DFT results

compound, symmetry, theory, remark, atomic volume [Å3/atom], experiment
monoclinic Ga2Al3PSb2As2, "C2, #5", PBEsol, doubtful: it relaxed to a cell whose proportions differ from the given one's by over 8%, 24.6, -
rhombohedral La4InGa3, "R-3m, #166", PET-MAD-S 1.6 (machine-learned potential), -, 27.6, -
A15 Nb3Ge, -, HSE06, -, 16.9, volume = 17.25 Å³/atom (diffraction)
monoclinic Cs2LaBiSe4, "P2/m, #10", SevenNet-0 (machine-learned potential), -, 36.2, -
tetragonal GeBi2Te4, "I-4m2, #119", PET-OMat-S (machine-learned potential), -, 34.2, GeBi2Te4 (R-3m): volume = 29.61 Å³/atom (diffraction)
La2P2SeS, Pnma, PBEsol, -, 23.2, -
monoclinic Sr2ZnNAs, "P2_1/m, #11", r2SCAN, -, 22.7, -
tetragonal Rb2CuAuCl2Br4, "I4/mmm, #139", r2SCAN, -, 30.1, -
orthorhombic KPbBr3, "Cmcm, #63", PET-MAD-S 1.6 (machine-learned potential), -, 35.2, -
Y5S6, C2/m, PBEsol, -, 22.0, -
AgZn2, P63/mmc, HSE03, -, 15.7, -
BaPbUCoO6, F-43m, r2SCAN, -, 14.2, -
tetragonal Sc5RuPd4, "P4/mmm, #123", r2SCAN, -, 17.5, -
triclinic SiGe3S4Se4, "P1, #1", HSE06+D3, -, 27.3, -
tetragonal In4AlAs5, "I-4, #82", PBEsol, -, 27.0, -
tetragonal Fe2PtAu, "P4/mmm, #123", PBEsol, -, 13.9, -
LiSb3O4Cl2, Amm2, SevenNet-0 (machine-learned potential), -, 17.1, -
tetragonal Rb5AgO2S, "P4/mmm, #123", MACE-MPA-0 (machine-learned potential), -, 32.7, -
monoclinic LaGe, "P2_1/m, #11", PBEsol, -, 26.0, LaGe (Cmcm): volume = 26.46 Å³/atom (diffraction)
orthorhombic In3AlSb4, "Amm2, #38", MS-PBEl, -, 34.0, -
monoclinic GaBi, "P2/m, #10", MACE-MPA-0 (machine-learned potential), doubtful, 26.2, -
tetragonal YCuOS, "P4/nmm, #129", PBEsol, -, 14.6, -
Ba6CaMg, I4/mmm, PBEsol, -, 51.0, -
monoclinic Mg2Pd3Zn4, "C2/m, #12", PBEsol, -, 14.6, -
orthorhombic Ta3NbO8F4, "Pmm2, #25", HSE06, -, 15.1, -
monoclinic NiCu5, "C2/m, #12", r2SCAN, -, 11.3, -
cubic SrSiS3, "Pm-3m, #221", MS2, -, 20.1, -
orthorhombic Mn4BrClI10, "Imm2, #44", r²SCAN+rVV10, -, 33.4, -
Ba2CPNBr2, Cm, LDA, -, 28.2, -
monoclinic Hf8Co4Sn3Sb, "Cm, #8", PET-OMat-S (machine-learned potential), -, 19.6, -
monoclinic Pb4Cd3TeS2Se4, "Cm, #8", r2SCAN, -, 27.4, -
monoclinic Pb5STe4, "C2/m, #12", PET-OMat-S (machine-learned potential), -, 33.7, -